Simulation summary

crystal & space group & case & theory & remark & result & lab value \\
\hline
SbBSe & R-3m & +3% biaxial strain parallel to (0001) & r²SCAN+rVV10 & - & electronic DOS in a window of about ±0.2 eV centered on the Fermi energy 0.137 states/eV per atom; elastic strain energy 17.83 meV atom⁻¹; average in-plane stress (tensile positive) 4.718 GPa & - \\
ordered Hf0.5ZrTi0.5N & Pm & - & SCAN & doubtful: it includes the strain energy of another functional's geometry & E_f -1.4 eV atom⁻¹ & - \\
pyrochlore Ir2Bi2O7 & - & - & SCAN & - & electronic DOS in a window of about ±0.4 eV centered on the Fermi energy 0.332 states/eV per atom & - \\
ZrMoCN & P4mm & - & PBEsol & doubtful: two programs disagree under PBEsol & reflectivity at 589 nm 54.34 %; 589 nm extinction coefficient 3.008 & - \\
Al2Zr5Si3 & R-3m & - & PBEsol & - & E_f -0.5 eV atom⁻¹ & - \\
Ti3Si4C7 & R3m & - & r2SCAN & - & median energy of optical excitations 4.288 eV & - \\
Pt6VNb & P4/mmm & - & MACE-MPA-0 (machine-learned potential) & - & VRH shear modulus G 110.0 GPa; E_Hill 288.2 GPa; C11 366.8 GPa; C12 193.0 GPa; C13 198.3 GPa; C33 366.1 GPa & - \\
PtSn2S3Se3 & P3m1 & +0.5% uniaxial strain parallel to [1-100] & rev-vdW-DF2 & - & atomic volume 23 Å3/atom & - \\
MoN & I4/mmm & using the CrN cell parameters & WC & - & electronic DOS in a window of about ±0.4 eV centered on the Fermi energy 0.643 states/eV per atom & - \\
thiourea (CH4N2S) & Pnma & - & r²SCAN+D4 & - & atomic volume 11 Å3/atom & volume = 11.27 Å³/atom (diffraction) \\
Mg2PN3 & Cmc21 & -2.4% biaxial strain parallel to (100) & r2SCAN & - & atomic volume 10 Å3/atom & unstrained Mg2PN3 (Cmc21): volume = 10.87 Å³/atom (diffraction) \\
Pd6LaSb & P4/mmm & - & MACE-MPA-0 (machine-learned potential) & - & bulk modulus B0 130 GPa & - \\
SiCl2F3At & Cmce & at 0.5 GPa & rVV10 & - & atomic volume 22 Å3/atom & - \\
Cu2Y2S5 & P42/m & - & PBEsol & - & E_f -1.2 eV atom⁻¹ & - \\
C6H7ClO3 & P1 & - & HSE06+D3 & - & calculated E_gap 6.7 eV & - \\
ordered LiMg0.5Cd0.5N & R3m & - & PBEsol & - & calculated E_gap 0.5 eV & - \\
KH2PO3S & Cm & under biaxial strain of +3% in the (001) plane, other dimensions fixed & HSE06@PBE & - & calculated minimum direct band gap 5.804 eV & - \\
ordered GaP0.4As0.4Sb0.2 & C2 & - & GFN1-xTB (tight binding) & without LO-TO splitting & highest optical phonon frequency at Γ 314 1/cm & - \\
Sn3Pt2 & P21/m & +1.5% biaxial strain parallel to (010) & BEEF-vdW & - & atomic volume 24 Å3/atom & unstrained Sn3Pt2 (P63/mmc): volume = 21.08 Å³/atom (diffraction) \\
C4O2Se4 & P21/c & - & HSE06+D3 & - & calculated E_gap 3.5 eV & - \\
C3H6Cl6Si3 & P-1 & at 0.5 gigapascals & r²SCAN+D3(BJ) & without LO-TO splitting & highest optical phonon frequency at Γ 3112 1/cm & - \\
AlSc6N7 & I4/mmm & - & PBEsol & - & atomic volume 11 Å3/atom & - \\
GaCsBr6 & P1 & - & EV93 & doubtful & harmonic average of the effective mass of holes over crystal directions 2.167 m₀ & - \\
wurtzite HgTe & P63mc & - & PBEsol & - & energy difference ΔE with respect to the P42/mnm phase -36.81 meV atom⁻¹ & - \\